DFT results

Compound & Space group & Case & Theory & Volume [Å³ per atom] & experimental value \\
\hline
Ta$_2$NbAsP$_2$ & No. 38 & - & r2SCAN & 16 & - \\
vacancy-ordered double perovskite Cs$_2$PtBr$_6$ & No. 225 & - & mBEEF & 37 & - \\
Ti-Ru-Al compound TiRuAl$_2$ & No. 216 & at 8 GPa & B1WC & 13 & - \\
YHfGe (yttrium hafnium germanide) & No. 129 & - & optB88-vdW & 23 & - \\
W3Cu & Pm-3n & - & r2SCAN & 15 & - \\
InSb (indium antimonide) & No. 141 & - & r2SCAN & 27 & InSb (F-43m): volume 33.85 Å³/atom (diffraction) \\
NaCaScF$_6$ (sodium calcium scandium fluoride) & No. 143 & - & r2SCAN & 11 & - \\
Al$_2$BiSbTe$_4$ & No. 10 & - & BEEF-vdW & 30 & - \\
FeSi & Pm-3m & - & AM05 & 10 & - \\
Pt$_2$IrGe (platinum iridium germanide) & No. 69 & - & PBEsol & 15 & - \\
Si$_2$GeGa & No. 8 & - & r2SCAN & 19 & - \\
SrZn$_2$P$_2$ (strontium zinc phosphide) & No. 164 & at 6 GPa & PBEsol & 19 & - \\